Ca3SeC3 [P-6m2, hexagonal], (11-20) slab, 10.1 Å thin film
functional: DFT-LDA
computed minimum direct band gap: 0.506 eV

Sb2SeTe2 [P-1, triclinic]
functional: HSE06+D3
computed minimum direct band gap: 0.421 eV
experiment: Sb2SeTe2 (R-3m): band gap = 0.34 eV (296 K, optical transmission)

Sr4PbS5 [I4/mmm, tetragonal], (100) slab, 8.4 Å thin film
functional: r²SCAN+rVV10
computed minimum direct band gap: 2.056 eV

Na2TiNi2S4 [C2/m, monoclinic], (010) slab, 7.0 Å thin film
functional: HSE06 hybrid DFT
remark: doubtful
computed minimum direct band gap: 0.208 eV

MgCuAs [P6_3mc, hexagonal]
functional: r2SCAN meta-GGA
remark: doubtful: the gap is so narrow that the bands may be crossed or inverted
computed minimum direct band gap: 0.094 eV

Pb6Se5 [C2/m, monoclinic], (010) slab, 6.3 Å thin film
functional: GGA-PBEsol
remark: doubtful: the gap is so narrow that the bands may be crossed or inverted
computed minimum direct band gap: 0.051 eV

CdZnSSe [Pm], (010) surface, 18.1 Å film
functional: HSE06 hybrid DFT
computed minimum direct band gap: 2.462 eV
experiment: Cd0.5Zn0.5S0.5Se0.5 (wurtzite, P63mc): band gap = 2.45 eV (film, 300 K, optical transmission)

ZrSn2S2Se4 [C2/m, monoclinic], two-dimensional (2D) nanosheet, 2L
functional: HSE06+D3
remark: doubtful: differences from other cells or methods may come from unequal k-meshes, smearings or other settings
computed minimum direct band gap: 1.524 eV